First-principles data

Mg2Cd3ZnS6 (magnesium cadmium zinc sulfide) (C222, No. 21)
functional: r2SCAN
calculated energy band gap: 2.40 eV

AgZn2AlO4 (silver zinc aluminum oxide) (I-42m, No. 121)
functional: PBEsol
remark: without LO-TO splitting
highest optical phonon frequency at Γ: 722 cm⁻¹

HgZn4Te5 (R3m), at 1.5 GPa
functional: r2SCAN
volume: 29.0 Å3/atom

Ta3Mo2 (I4/mmm)
functional: PBEsol
volume: 16.6 Å3/atom

ZrTiSi (zirconium titanium silicide) (P-62m, No. 189)
functional: r2SCAN+rVV10
formation energy: -0.87 eV atom⁻¹

Rh3Pt6Zn2Cd intermetallic (C2/m, No. 12)
functional: r2SCAN
near-Fermi-level density of states (DOS, window half-width ≈ 0.4 eV): 0.737 states/eV per atom
Γ-point frequency of the computational cell's topmost phonon branch: 217.4 cm⁻¹
energy of mixing ΔE_mix (reference states: RhPt2Zn and RhPt2Cd, both in space group Cmmm): 5.790 meV/atom

LiZrRhPb intermetallic (F-43m, No. 216)
functional: BLYP
low-frequency dielectric constant: 37.1

RhSn2 intermetallic (I4/mcm, No. 140), +3% (110) biaxial strain
functional: HSE06
volume: 20.1 Å3/atom
experiment: unstrained RhSn2 (I4/mcm): volume 19.37 Å³/atom (diffraction)

CuIn2 intermetallic (Fm-3m, No. 225)
functional: LDA
formation energy: -0.06 eV atom⁻¹

SrHg2Al2 intermetallic (I4/mmm, No. 139)
functional: r2SCAN
volume: 23.4 Å3/atom

BeHgGeSe4 (I-4, No. 82)
functional: HSE06
unit-cell parameter a: 5.715 Å
lattice parameter c: 10.40 Å
theoretical density: 5.845 g/cc
mean nearest-neighbor separation: 2.327 Å

Rb2MgCdAs2 (rubidium magnesium cadmium arsenide) (P-4m2, No. 115)
functional: PBEsol
effective mass of electrons: 0.08 mₑ